Computed values

DFT (PBEsol) run on famatinite Cu3SbS4 in I-42m finished: cell length a = 5.339 Å, unit cell dimension c = 10.63 Å, crystal density = 4.827 g/cm^3, avg. NN distance rNN = 2.286 Å, shortest Cu–neighbor distance in the first coordination shell = 2.260 Å, longest Cu–neighbour distance in the first coordination sphere = 2.263 Å [measured: a = 5.384, c = 10.77 Å (famatinite, 299 K, X-ray diffraction), density 4.52 g/cm³ (famatinite, given as specific gravity)]
SCAN run on Al2InP2As in I-4m2, No. 119, same cell size and shape as GaAl2P2As finished: average electron effective mass = 0.32 m_e
DFT (PBEsol) run on AlB2-type titanium diboride, [1-100] axis strained uniaxially by -1.2% finished: average transverse strain = 0.174 %
DFT (PBEsol) run on AlCaSiH in P3m1, No. 156, (0001) biaxial strain, ε = -2% finished: strain perpendicular to the (0001) plane = 1.980 %
GW (G0W0 from PBE) run on rock-salt burnt lime, [111] axis strained uniaxially by +0.8% finished: theoretical bandgap = 5.93 eV [measured: unstrained CaO (Fm-3m): band gap 6.9 eV (direct, optical)]
DFT (PBEsol) run on rock-salt calcium monoselenide in Fm-3m, No. 225, at 4 GPa (remark: without LO-TO splitting) finished: highest phonon wavenumber at q = 0 (without LO–TO splitting) = 209 cm⁻¹ [measured: CaSe (Fm-3m) at ambient pressure: highest zone-centre phonon 168 cm⁻¹ (single crystal, infrared reflection)]
DFT (PBEsol) run on fluorite-type lutetium dihydride finished: elastic Debye temperature θD = 396.0 K [measured: Debye temperature 361 K]
PW91 run on MgZnO2 in P4/mmm finished: cell volume per atom = 9.9 Å3/atom
SevenNet-l3i5 (machine-learned potential) run on Al5Pt in P4/mmm, No. 123 finished: formation enthalpy = -0.35 eV per atom
GW (G0W0 from PBEsol) run on ZB indium monophosphide finished: theoretical bandgap = 1.14 eV [measured: band gap 1.3 eV (sphalerite)]
PBE0@PBE run on rock-salt calcium monosulfide, uniaxial [001] strain of +2%, laterally clamped finished: theoretical Eg (direct) = 5.118 eV [measured: unstrained CaS (Fm-3m): smallest direct gap 5.3 eV]
DFT (PBEsol) run on BAl2P3 in Imm2, No. 44 finished: lowest zone-center optical phonon frequency (negative if imaginary) = 130.3 cm⁻¹, average lattice thermal conductivity at 300 K = 60.60 W/m·K, lattice thermal conductivity (κxx + κyy + κzz)/3 at 300 K with one isotope per element = 60.93 W/m·K
DFT (LDA) run on CsCl-type InLa finished: B0 = 59 GPa
DFT (PBEsol) run on CsCl-type RuTi, at 3 GPa finished: cell volume per atom = 13.9 Å3/atom [measured: RuTi (Pm-3m) at ambient pressure: volume 14.47 Å³/atom (diffraction)]
DFT (PBEsol) run on NbO (niobium(II) oxide) in Pm-3m, No. 221, at 3 GPa finished: cell length a = 4.173 Å, crystal density = 7.467 g/cm^3, avg. NN distance rNN = 2.086 Å, shortest O–neighbor distance in the first coordination shell = 2.086 Å, longest O–neighbour distance in the first coordination sphere = 2.086 Å, volume change = -1.110 % [measured: NbO (NaCl type, Pm-3m) at ambient pressure: a = 4.21 Å; NbO (cubic, Pm-3m) at ambient pressure: density 7.3 g/cm³ (theoretical density)]
DFT (PBEsol) run on α-Zr2N2S, (0001) biaxial strain, ε = +2% finished: directionally averaged hole effective mass (harmonic mean) = 0.430 m_e, GH = 80.35 GPa, E_Hill = 204.6 GPa, C11 = 252.8 GPa, C12 = 115.3 GPa
DFT (PBEsol) run on half-Heusler RhTiSb in F-43m, No. 216 finished: cell volume per atom = 18.6 Å3/atom
DFT (LDA) run on fluorite-type strontium dichloride in Fm-3m, No. 225, (110) biaxial strain, ε = -1% finished: theoretical bandgap = 4.97 eV [measured: unstrained SrCl2 (Fm-3m): band gap 7.5 eV]
DFT (PBEsol) run on FeTi in Pm-3m, No. 221 finished: B0 = 211 GPa
DFT (PBEsol) run on half-Heusler NiHfSi finished: C44 = 94.76 GPa, Poisson's ratio νH in the Hill approximation = 0.262, isotropic aggregate VP = 5.598 km s⁻¹, polycrystalline shear wave velocity = 3.179 km s⁻¹, elastic Debye temperature θD = 421.1 K
PET-OMat-S (machine-learned potential) run on Au2BaS2 in I4/mmm, No. 139 finished: lowest zone-center optical phonon frequency (negative if imaginary) = -121.5 cm⁻¹
PBE+D3 run on GaAl3Sb4 in I-42m finished: average electron effective mass = 0.14 m_e
DFT (PBEsol) run on fluorite-type strontium difluoride, (001) biaxial strain, ε = -2.4% finished: crystal density = 4.480 g/cm^3, avg. NN distance rNN = 2.474 Å, shortest Sr–neighbor distance in the first coordination shell = 2.474 Å, longest Sr–neighbour distance in the first coordination sphere = 2.474 Å, strain perpendicular to the (001) plane = 1.906 % [measured: unstrained SrF2 (Fm-3m): density 4.2 g/cm³]
DFT (PBE) run on AlSb (aluminium antimonide) in F-43m, No. 216, [001] axis strained uniaxially by +1.5% finished: strain energy per atom = 1.214 meV per atom, uniaxial stress σ (positive in tension) = 0.863 GPa
DFT (r2SCAN) run on w-boron nitride finished: theoretical bandgap = 5.73 eV [measured: BN (h-BN, P63/mmc): band gap 6.1 eV]
PET-MAD-S 1.6 (machine-learned potential) run on Sn2AgPd2Au in P-3m1, No. 164 finished: C11 = 126.3 GPa, C12 = 104.0 GPa, C13 = 68.16 GPa, C33 = 174.9 GPa, C44 = 4.55 GPa
MACE-MPA-0 (machine-learned potential) run on NbTiCN in Pmm2, No. 25 finished: GH = 87.37 GPa, E_Hill = 237.0 GPa, Poisson's ratio νH in the Hill approximation = 0.356, isotropic aggregate VP = 7.834 km s⁻¹, polycrystalline shear wave velocity = 3.703 km s⁻¹, elastic Debye temperature θD = 560.1 K [measured: NbTiCN (alloy, Fm-3m): Young's modulus 460 GPa (sound velocity), Poisson's ratio 0.22 (sound velocity)]
DFT (PBEsol) run on delafossite CuYO2 in R-3m, No. 166 finished: crystal density = 5.081 g/cm^3, avg. NN distance rNN = 1.922 Å, cell length a = 3.512 Å, unit cell dimension c = 16.93 Å, average nearest-neighbor distance at the 6-coordinate Y site = 2.268 Å [measured: a = 3.53, c = 17.13 Å (3-layer polytype, powder)]
HSE06+D3(BJ) run on zinc-blende BeSe in F-43m finished: theoretical Eg (direct) = 5.545 eV [measured: smallest direct gap 5.5 eV (zincblende, direct gap at zone centre)]
DFT (LDA) run on Pb2SnLa in P4/mmm, No. 123 finished: polycrystalline shear wave velocity = 1.683 km s⁻¹, elastic Debye temperature θD = 185.6 K
WC run on Cs4HF3 in Pm-3m, No. 221 finished: directionally averaged hole effective mass (harmonic mean) = 0.545 m_e
DFT (PBEsol) run on rock-salt BaS in Fm-3m, at 1.5 GPa (remark: without LO-TO splitting) finished: highest phonon wavenumber at q = 0 (without LO–TO splitting) = 155 cm⁻¹ [measured: BaS (Fm-3m) at ambient pressure: highest zone-centre phonon 150 cm⁻¹ (infrared reflection TO mode)]